Nb$_{2}$BaLi$_{2}$O$_{7}$ (#139) was studied in HSE06, where its calculated max. energy gap near E$_{F}$ equals 2.981 eV and its calculated gap between the highest occupied and lowest unoccupied levels equals 2.981 eV.
GaCaLiF$_{6}$ (#149) was studied in HISS, where its calculated max. energy gap near E$_{F}$ equals 10.34 eV and its calculated gap between the highest occupied and lowest unoccupied levels equals 10.34 eV.
Within HSE06, a neutral Al vacancy (site 7 of 7) in InAl7P2As6 (R3m) (48-atom cell) is found to have a calculated max. energy gap near E$_{F}$ of 1.040 eV and a calculated gap between the highest occupied and lowest unoccupied levels of 0.000 eV.
Within DD-PBE0, Si substituting for B in LiSrBO3 (P21/c) (1 in 4) is found to have a calculated max. energy gap near E$_{F}$ of 4.135 eV, a calculated gap between the highest occupied and lowest unoccupied levels of 4.135 eV, a total spin moment m$_{s}$ of the cell of 1 μB and a maximum spin magnetic moment on a single atom of 0.182 μB. Measurements on LiSrBO3 (P21/c) find an optical gap of 5.81 eV (powder, sol-gel phosphor host, Gd-doped samples studied, diffuse reflectance).
Within HSE06, V$_{\mathrm{Na}}^{0}$ in antifluorite Na$_{2}$Se (cell size N$_{atoms}$ = 24) is found to have a calculated max. energy gap near E$_{F}$ of 2.767 eV, a total spin moment m$_{s}$ of the cell of 1 μB and a maximum spin magnetic moment on a single atom of 0.147 μB.
Within rVV10, O$_{\mathrm{Cl}}$ (site 2 of 3) in MoSCl$_{3}$ (#2) (1 out of 24) is found to have a calculated max. energy gap near E$_{F}$ of 0.585 eV and a calculated gap between the highest occupied and lowest unoccupied levels of 0.585 eV.
Ge substituting for Si in SnSiO4 (Cmmm) (1 in 4) was studied in HSE06, where its calculated max. energy gap near E$_{F}$ equals 3.885 eV and its calculated gap between the highest occupied and lowest unoccupied levels equals 3.885 eV.
Lu$_{\mathrm{Mg}}$ (4-fold site) in low-pressure Mg$_{3}$BN$_{3}$ (1 out of 24) was studied in AK13, where its calculated max. energy gap near E$_{F}$ equals 2.041 eV and its calculated gap between the highest occupied and lowest unoccupied levels equals 0.000 eV.
KO$_{2}$Cl (#63) was studied in r2SCAN0, where its calculated max. energy gap near E$_{F}$ equals 5.217 eV and its calculated gap between the highest occupied and lowest unoccupied levels equals 5.217 eV.
Pb$_{7}$S$_{2}$Se$_{2}$Te$_{3}$ (#2) was studied in TASK, where its calculated max. energy gap near E$_{F}$ equals 1.411 eV and its calculated gap between the highest occupied and lowest unoccupied levels equals 1.411 eV.
Within HSE12, FeZn$_{11}$Mg$_{4}$Se$_{8}$Te$_{8}$ (#156) (remark: doubtful) is found to have a calculated max. energy gap near E$_{F}$ of 1.906 eV.
Ga$_{2}$In$_{3}$AsSb$_{4}$ (#5) was studied in HSE06, where its calculated max. energy gap near E$_{F}$ equals 0.246 eV and its calculated gap between the highest occupied and lowest unoccupied levels equals 0.246 eV.
Sr2CuCrO3S (P4/nmm) was studied in HSE06, where its calculated max. energy gap near E$_{F}$ equals 2.563 eV, its calculated gap between the highest occupied and lowest unoccupied levels equals 2.563 eV and its maximum spin magnetic moment on a single atom equals 2.486 μB.
chalcopyrite InAgS$_{2}$ (#122) was studied in RS-DDH, where its calculated max. energy gap near E$_{F}$ equals 1.497 eV and its calculated gap between the highest occupied and lowest unoccupied levels equals 1.497 eV. Measurements on it find a band gap of 1.87 eV (chalcopyrite, direct).
Within HSE06, delafossite AlCuO$_{2}$ (#166) is found to have a calculated max. energy gap near E$_{F}$ of 3.493 eV and a calculated gap between the highest occupied and lowest unoccupied levels of 3.493 eV.
A neutral Hf-on-Ti antisite in MgHfTi2O7 (C2) (33-atom cell) was studied in DD-RSH-CAM, where its calculated max. energy gap near E$_{F}$ equals 7.237 eV and its calculated gap between the highest occupied and lowest unoccupied levels equals 7.237 eV.
Zn$_{\mathrm{Hg}}^{0}$ (site 1 of 2) in ZnHgCdTe$_{3}$ (#156) (cell size N$_{atoms}$ = 36) was studied in HSE06, where its calculated max. energy gap near E$_{F}$ equals 0.957 eV and its calculated gap between the highest occupied and lowest unoccupied levels equals 0.957 eV.
Within DSH, V$_{2}$Zn$_{3}$O$_{8}$ (#64) is found to have a calculated max. energy gap near E$_{F}$ of 5.873 eV and a calculated gap between the highest occupied and lowest unoccupied levels of 5.873 eV. Experimentally, it has a band gap of 2.96 eV (powder, UV-vis absorption edge with integrating sphere).
Within r2SCAN+rVV10, V$_{\mathrm{Zn}}^{0}$ (site 1 of 2) in Zn$_{3}$K$_{2}$O$_{4}$ (#15) (cell size N$_{atoms}$ = 36) is found to have a calculated max. energy gap near E$_{F}$ of 2.152 eV and a calculated gap between the highest occupied and lowest unoccupied levels of 0.000 eV.
A neutral H interstitial in Y2MnNiO6 (C2/m) (40-atom cell) was studied in HSE06, where its calculated max. energy gap near E$_{F}$ equals 2.483 eV, its calculated gap between the highest occupied and lowest unoccupied levels equals 2.483 eV, its total spin moment m$_{s}$ of the cell equals 21 μB and its maximum spin magnetic moment on a single atom equals 2.836 μB. Experimentally, undoped Y2MnNiO6 (monoclinic B-site ordered double perovskite, P21/c) has a band gap of 1.68 eV (ceramic, UV-visible absorption).
Within RS-DDH, As$_{\mathrm{i}}^{0}$ in AlGa$_{3}$P$_{2}$As$_{2}$ (#38) (cell size N$_{atoms}$ = 32) is found to have a calculated max. energy gap near E$_{F}$ of 0.738 eV, a calculated gap between the highest occupied and lowest unoccupied levels of 0.409 eV, a total spin moment m$_{s}$ of the cell of 1 μB and a maximum spin magnetic moment on a single atom of 0.175 μB.
Within HSE06, O$_{\mathrm{i}}^{0}$ in AlInSc$_{4}$N$_{6}$ (#10) (cell size N$_{atoms}$ = 24) is found to have a calculated max. energy gap near E$_{F}$ of 2.009 eV and a calculated gap between the highest occupied and lowest unoccupied levels of 2.009 eV.
V$_{\mathrm{Br}}^{0}$ (site 2 of 2) in SnCdNa$_{2}$Br$_{6}$ (#146) (cell size N$_{atoms}$ = 30) was studied in SCAN+rVV10, where its calculated max. energy gap near E$_{F}$ equals 1.735 eV and its calculated gap between the highest occupied and lowest unoccupied levels equals 0.376 eV.
Within r2SCAN+D3(BJ), a neutral Cd vacancy (site 2 of 5) in MgCd7Se3Te5 (Cm) (32-atom cell) is found to have a calculated max. energy gap near E$_{F}$ of 1.362 eV and a calculated gap between the highest occupied and lowest unoccupied levels of 0.000 eV.
A substitutional Hg impurity at the Ag site in AgMnBr₃ (C2/m) (25% Hg) was studied in TPSSh, where its calculated max. energy gap near E$_{F}$ equals 1.038 eV, its total spin moment m$_{s}$ of the cell equals 19 μB and its maximum spin magnetic moment on a single atom equals 4.519 μB.
V$_{\mathrm{Br}}^{0}$ (site 1 of 3) in ZrIBr$_{2}$ (#38) (cell size N$_{atoms}$ = 32) was studied in HSE06+D3(BJ), where its calculated max. energy gap near E$_{F}$ equals 0.225 eV and its calculated gap between the highest occupied and lowest unoccupied levels equals 0.000 eV.
Within AK13, V$_{\mathrm{Ge}}^{0}$ (site 3 of 5) in ordered Ge$_{0.9375}$Si$_{0.0625}$ (#42) (cell size N$_{atoms}$ = 32) is found to have a calculated max. energy gap near E$_{F}$ of 0.352 eV and a calculated gap between the highest occupied and lowest unoccupied levels of 0.000 eV.
Within HISS, Te$_{\mathrm{Al}}$ in chalcopyrite AlCuSe$_{2}$ (#122) (dopant: Te, 10%) (remark: doubtful) is found to have a calculated max. energy gap near E$_{F}$ of 1.216 eV. Measurements on undoped AlCuSe2 (chalcopyrite, I-42d) find a band gap of 2.71 eV.
Within r²SCAN, V$_{\mathrm{H}}^{0}$ in ZnCaAsH (#166) (cell size N$_{atoms}$ = 56) is found to have a calculated max. energy gap near E$_{F}$ of 0.379 eV and a calculated gap between the highest occupied and lowest unoccupied levels of 0.379 eV.
Within HSE06, the neutral Se vacancy (next to 2 Cr and 1 Hf) in Cr₃GaHfSe₈ (R3m) (26-atom cell) (remark: doubtful: the moment doesn't fit the electron count, so bands are partly filled on this k-mesh) is found to have a calculated max. energy gap near E$_{F}$ of 0.309 eV, a calculated gap between the highest occupied and lowest unoccupied levels of 0.000 eV, a total spin moment m$_{s}$ of the cell of 19.5 μB and a maximum spin magnetic moment on a single atom of 3.622 μB.
Within DD-r2SCANH+SOC, Se substituting for O in LiNbO2 (P63/mmc) (6.25% Se) is found to have a calculated max. energy gap near E$_{F}$ of 2.156 eV and a calculated gap between the highest occupied and lowest unoccupied levels of 2.156 eV.
Within DD-RSH-CAM, Se$_{\mathrm{Sn}}$ in 4H-SnS$_{2}$ (dopant: Se, 5.56%) (remark: doubtful: the k-mesh, or the interpolation on it, may be too coarse) is found to have a calculated max. energy gap near E$_{F}$ of 2.720 eV and a calculated gap between the highest occupied and lowest unoccupied levels of 2.720 eV. In the lab, undoped SnS2 (4-layer polytype, P63mc) shows a band gap of 2.22 eV (optical absorption).